DFT results

crystal & space group & system & theory & remark & result & measured \\
\hline
Si4Ge3Sn & P3m1 & - & LDA & - & calculated band gap 0.00 eV & - \\
2H-WSSe & P63mc & sheet, 2 layers & vdW-DF-cx & doubtful & electron affinity 3.45 eV & - \\
(1 0 1) Bi2O2Te surface & I4/mmm & thickness t = 7.6 Å & r²SCAN & - & calculated band gap 1.16 eV & - \\
tetragonal MgF2 & - & neutral F-site vacancy, -1.6% biaxial strain in the (001) plane, 24-atom supercell & PBE & - & net spin moment of the cell 1 μB; largest spin moment on one atom 0.040 μB & - \\
(0001) hcp Mg surface & - & thickness t = 5.2 Å & PBE+D3(BJ) & - & work function 3.76 eV & work function 3.84 eV (hcp, (0001) face) \\
Sn2SiGeO8 & I-4 & - & SevenNet-0+D3(BJ) (machine-learned potential) & - & shear modulus (Hill average) 52.51 GPa; Young's modulus (Hill average) 144.4 GPa; highest zone-centre vibration of the computed cell 822.5 cm⁻¹; energy of mixing from SnGeO4 and SnSiO4 in the I41/a structure 5.420 meV/atom & - \\
GeBi2I2 & R-3m & - & LDA & - & bulk modulus 30 GPa & - \\
CoPd3Si8 & Pmmm & - & r²SCAN & - & density 5.590 g/cm³; mean distance to the nearest neighbour 2.378 Å; lattice constant a 3.898 Å; lattice constant b 5.805 Å; lattice constant c 7.915 Å; mean distance from Pd to its 8 nearest neighbours 2.485 Å & - \\
(0 0 1) monoclinic Ag2CO3 surface & - & thickness t = 15.0 Å & RPBE & - & electron affinity 4.99 eV & - \\
ZnTe & P6422 & - & PBEsol & - & volume 25.1 Å³/atom & ZnTe (F-43m): volume 28.22 Å³/atom (diffraction) \\
(0 1 0) Ta2O5 surface & Pmmn & thickness t = 19.7 Å & HSE06@PBE & - & electron affinity 3.98 eV & Ta2O5 (phase not stated): electron affinity 3.2 eV \\
In3PAsSb & - & (100)-oriented slab, t_film ≈ 9 Å, surface ∥ parent {100}_tet & PBE & - & calculated smallest direct gap 0.564 eV & - \\
Cs3AlO3 & P2_1/c & P dopant on an O site (site 2 of 3), site fraction 1/12 & PBEsol & - & net spin moment of the cell 1.001 μB; largest spin moment on one atom 0.304 μB & - \\
WP & P-6m2 & neutral P-site vacancy, 36-atom cell, P-rich growth conditions & PBEsol & - & formation energy 2.87 eV & - \\
CdSnP2 & R3m & (11-20) surface, 8.5 Å film & PBE & - & mean distance to the nearest neighbour 2.506 Å; distance between the film's outermost nuclei 7.269 Å; shortest distance between two atoms 2.434 Å & - \\
AlVSe2Te2 & Pm & - & LDA & doubtful: it includes the strain energy of another functional's geometry & formation energy -0.45 eV/atom & - \\
CdZnSeTe & R3m & (11-20) surface, 15.3 Å film & PET-OMAD-S (machine-learned potential) & - & surface energy 0.32 J/m2 & - \\
corundum-type In2O3 & R-3c & N substituting for O, 8.33% N & r²SCAN & - & lattice constant a 5.546 Å; lattice constant c 14.62 Å; mean distance from the doped site to its 4 nearest neighbours 2.243 Å; change in volume per atom 1.006 % & - \\
Cd4SeS3 & Pm-3m & - & PBE & - & formation energy -0.48 eV/atom & - \\
Si2CGe & Cm & - & PET-OMAD-S (machine-learned potential) & - & volume 14.8 Å³/atom & - \\
(0 1 0) cotunnite-type CaH2 surface & Pnma & thickness t = 3.5 Å & r²SCAN & - & ionization potential 5.74 eV & - \\
AlCu & P-6m2 & (11-20) surface, 8.4 Å film & LDA & - & surface energy 1.53 J/m2 & - \\
MoS2 & - & neutral S vacancy in a sheet, under +1.5% of biaxial strain in its plane, 36-atom cell & HSE06@PBE & - & ionization potential 5.98 eV & - \\
Fe5Co2Ni3 & P2/m & (110) surface, 6.4 Å film & PBEsol & - & work function 4.57 eV & - \\
(1 0 1) KFe2As2 surface & I4/mmm & thickness t = 7.1 Å & PBEsol & - & work function 3.99 eV & - \\
CdMgSSe & Pmm2 & As substituting for S, 1 in 8 & PBEsol & - & substitution energy 2.79 eV & - \\
BaZrO3 & I4/mcm & (100) surface, 9.0 Å film & r²SCAN & - & surface energy 1.34 J/m2 & - \\
trigonal Te & P3221 & (0001) surface, 10.0 Å film & PBEsol & - & calculated band gap 0.00 eV & bulk Te (P3121): band gap 0.33 eV \\
ZrPtS2Se2 & Pm & - & r²SCAN+D3(BJ) & - & mean spacing of the layers 5.950 Å & - \\
InAl3O6 & R3 & - & HSE06 & - & calculated band gap 5.46 eV & - \\
α-cristobalite SiO2 & P41212 & (001) surface, 7.1 Å film & LDA & - & ionization potential 8.38 eV & SiO2 (amorphous): ionisation energy 9.4 eV \\
(11-20) Sn2SeTe surface & R-3m & thickness t = 8.7 Å & r²SCAN & - & electron affinity 3.90 eV & - \\